Calculated properties

## cubic SrF2 [Fm-3m]
PBEsol results
remark: without LO-TO splitting
highest optical phonon frequency at Γ: 283 cm⁻¹
experiment: highest zone-centre phonon = 383 cm⁻¹ (fluorite, 300 K)

## hexagonal Cd$_{4}$CuAs$_{3}$ [#187]
PET-OMat-S (machine-learned potential) results
remark: without LO-TO splitting
highest optical phonon frequency at Γ: 189 cm⁻¹

## NaCuSe [P4/nmm], +2.4% uniaxial strain along [110]
PBEsol results
remark: without LO-TO splitting
highest optical phonon frequency at Γ: 202 cm⁻¹

## lead monosulfide, two-dimensional crystal, at the lattice parameters of PbSe
PBEsol results
remark: without LO-TO splitting
highest optical phonon frequency at Γ: 284 cm⁻¹

## gallium monophosphide, [110] axis strained uniaxially by +2%
PBEsol results
remark: without LO-TO splitting
highest optical phonon frequency at Γ: 356 cm⁻¹
experiment: unstrained GaP (zinc blende, F-43m): highest zone-centre phonon = 367 cm⁻¹ (Raman spectroscopy)

## Sc3AlN4 [C2/m], -0.8% biaxial strain in the (001) plane
r²SCAN results
remark: without LO-TO splitting
highest optical phonon frequency at Γ: 692 cm⁻¹

## cubic Ge$_{5}$C$_{3}$ [#215]
PET-MAD-S 1.6 (machine-learned potential) results
remark: without LO-TO splitting
highest optical phonon frequency at Γ: 610 cm⁻¹

## orthorhombic SnPbSSe [#25]
PET-OMat-S (machine-learned potential) results
remark: without LO-TO splitting
highest optical phonon frequency at Γ: 157 cm⁻¹

## trigonal TiZrS$_{4}$ [#164], +2.4% (0001) biaxial strain, out-of-plane dimension fixed
LDA results
remark: without LO-TO splitting
highest optical phonon frequency at Γ: 356 cm⁻¹

## ordered SnS0.25Se0.25Te0.5 [C2/m]
PET-OMAD-S (machine-learned potential) results
remark: without LO-TO splitting
highest optical phonon frequency at Γ: 155 cm⁻¹

## rhombohedral dialuminum trisulfide [#167]
PBEsol results
remark: without LO-TO splitting
highest optical phonon frequency at Γ: 411 cm⁻¹

## beta-quartz silicon(IV) oxide, +1.6% (0001) biaxial strain
PET-MAD-S 1.6 (machine-learned potential) results
remark: without LO-TO splitting
highest optical phonon frequency at Γ: 1137 cm⁻¹
experiment: unstrained SiO2 (P42/mnm): highest zone-centre phonon = 966.2 cm⁻¹ (Raman)

## hexagonal close-packed elemental cadmium
MACE-MPA-0 (machine-learned potential) results
remark: without LO-TO splitting
highest optical phonon frequency at Γ: 85 cm⁻¹

## rhombohedral Zn$_{3}$MgSe$_{4}$ [#160]
SevenNet-0 (machine-learned potential) results
remark: without LO-TO splitting
highest optical phonon frequency at Γ: 280 cm⁻¹

## trigonal HfSiGe$_{2}$ [#156]
PET-MAD-S 1.6 (machine-learned potential) results
remark: without LO-TO splitting
highest optical phonon frequency at Γ: 380 cm⁻¹

## wurtzite aluminium antimonide, -2.25% (10$\bar{1}$0) biaxial strain, out-of-plane dimension fixed
LDA results
remark: without LO-TO splitting
highest optical phonon frequency at Γ: 346 cm⁻¹
experiment: unstrained AlSb (F-43m): highest zone-centre phonon = 319 cm⁻¹ (infrared reststrahlen reflectivity)

## cubic AlOs$_{2}$Ta [#225], at the lattice parameters of VOs$_{2}$Al
PBEsol results
remark: without LO-TO splitting
highest optical phonon frequency at Γ: 369 cm⁻¹

## orthorhombic SnGeSi$_{2}$O$_{8}$ [#35]
PBEsol results
remark: without LO-TO splitting
highest optical phonon frequency at Γ: 865 cm⁻¹

## GaAlSb2 [P-4m2]
PBE results
remark: without LO-TO splitting
highest optical phonon frequency at Γ: 315 cm⁻¹

## tetragonal Al$_{2}$CuNi [#123], [001] axis strained uniaxially by +1%
r²SCAN results
remark: without LO-TO splitting
highest optical phonon frequency at Γ: 354 cm⁻¹

## Ge5Si3 [P3m1], +1% biaxial strain in the (0001) plane
PBE results
remark: without LO-TO splitting
highest optical phonon frequency at Γ: 388 cm⁻¹

## monoclinic Sn$_{4}$Ni$_{3}$Au [#10]
SevenNet-l3i5 (machine-learned potential) results
remark: without LO-TO splitting
highest optical phonon frequency at Γ: 235 cm⁻¹

## orthorhombic PdCoGeSi [#31]
SevenNet-0 (machine-learned potential) results
remark: doubtful: it relaxed to a cell whose proportions differ from the given one's by over 8%; without LO-TO splitting
highest optical phonon frequency at Γ: 374 cm⁻¹

## zinc-blende ZnS
PBEsol results
remark: without LO-TO splitting
highest optical phonon frequency at Γ: 281 cm⁻¹
experiment: highest zone-centre phonon = 277 cm⁻¹ (Raman scattering at room temperature)